DFT results

Calculations on TbRh3B2 (P6/mmm) (spin-restricted) with r²SCAN yield a formation energy of -0.79 eV/atom.

Calculations on the Sc4AsTe3 (101) surface (I4/mmm) with r²SCAN+rVV10 yield a surface energy of 0.74 J/m2.

Calculations on the (112) surface of Y6Ni2Rh (Immm) (no spin) with r²SCAN yield a work function of 3.11 eV.

With PBEsol+DMFT at 600 K with a fixed double counting, paramagnetic, we obtain for Mn2Ga3 (P4/m) a paramagnet's gap by DMFT of 0.0 eV, a largest instantaneous local moment along one axis by DMFT of 3.16 μB and a paramagnet's largest lasting local moment along one axis by DMFT of 2.80 μB.

With r²SCAN, we obtain for the Hf3CuSi3 (312) surface (C2/m) a work function of 3.92 eV.

Calculations on GeI3 (Pnma) with HSE yield a theoretical band gap of 2.66 eV.

Calculations on the ScCoGe3 (021) surface (Cmmm) (spin-restricted) with r²SCAN yield a work function of 4.17 eV.

Calculations on ScCoSn (Pnma) (no spin) with r²SCAN yield a density of 6.85 g/cm³, a cohesive energy of 4.41 eV/atom and a states at Fermi level of 0.304 per eV per atom.

Calculations on neodymium orthoborate (P-1) with HSE (remark: 4f levels left out) yield a theoretical band gap of 6.79 eV.

With r²SCAN+U+rVV10, we obtain for Sr8Y4CuW3O24 (I4/mmm) a density of 6.00 g/cm³ and an energy above competing phases of 85 meV/atom.

With derived from diffusion Monte Carlo on cohesion (with LDA's fixed nodes) and from the RPA on formation and cohesion (on r²SCAN's orbitals), we obtain for BaSbO2I (Cmcm) a shortfall of the RPA's cohesive energy of 0.11 eV per atom.

Calculations on LiCuF2 (R-3m) with r²SCAN yield a shear modulus of 29 GPa and a Young's modulus of 76 GPa.

With r²SCAN, we obtain for the B19 AuCd (111) surface (Pmma) a work function of 4.50 eV.

With r²SCAN, we obtain for NbRhSn (F-43m) a bulk modulus of 170 GPa.

Calculations on Cs3YF6 (I4/mmm) with G₀W₀@r²SCAN yield a theoretical excess of the least direct gap over the band gap by G0W0, before the exciton of 0.04 eV.

Calculations on the orthorhombic gadolinium nickelate (121) surface with r²SCAN yield a surface energy of 1.39 J/m2.

Calculations on LiAg2F4 (Fddd) with r²SCAN yield a theoretical band gap of 0.00 eV.

With r²SCAN+rVV10, we obtain for the (130) surface of Hg3Bi4Sb2 (C2/m) a surface energy of 0.34 J/m2.

With HSE, we obtain for Mg11Ni4Cd9 (Cmmm) a theoretical band gap of 0.00 eV.

With r²SCAN, we obtain for the (001) surface of Rb3BAs2 (C2/c) a surface energy of 0.24 J/m2.

Calculations on Mn2V3O8 (Pca21) with r²SCAN+U yield a magnetic moment of 1.00 μB/atom.

Calculations on Na4Li5(BO3)3 (C2/c) with r²SCAN yield a shear modulus of 30 GPa and a Young's modulus of 78 GPa.

With r²SCAN, we obtain for T2-MgAl2C2 (P-3m1) a volume of 11.4 Å³/atom. As measured, it has a volume of 11.49 Å³/atom (298 K, diffraction).

Calculations on Ca2Al7 (C2/m) with r²SCAN yield a density of 2.45 g/cm³, an energy above competing phases of 63 meV/atom, a cohesive energy of 3.44 eV/atom and a states at Fermi level of 0.43 per eV per atom.

With r²SCAN, we obtain for CrVS3 (P-1) a shear modulus of 51.1 GPa and a Young's modulus of 124 GPa.

Calculations on Sb3AsTe3 (R-3m) with r²SCAN yield a magnetic moment of 0.00 μB/atom.

With HSE, we obtain for tin telluride (Pnma) a theoretical least direct gap of 0.93 eV. Experiment gives SnTe (rock-salt, Fm-3m) a band gap of 0.3 eV (0 K, direct).

Calculations on orthorhombic barium metaplumbate with r²SCAN yield a formation energy of -1.92 eV/atom.

With G0W0 with the Bethe-Salpeter equation (from r²SCAN), we obtain for scheelite strontium tungstate (I41/a) a theoretical optical gap by G0W0 and the Bethe-Salpeter equation of 5.19 eV, an energy of the lowest direct exciton by G0W0 and the Bethe-Salpeter equation of 5.19 eV and a theoretical binding energy of the exciton that the optical gap counts of 1.87 eV.

With r²SCAN, we obtain for the (121) surface of Fe4Pt (I4/m) a work function of 4.79 eV.

With r²SCAN, we obtain for Y2FeAl4Ge2 (I4/mmm) a formation energy of -0.59 eV/atom.

With GGA-PBEsol, we obtain for Pd5PbAs (P4/mmm) a bulk modulus of 159 GPa.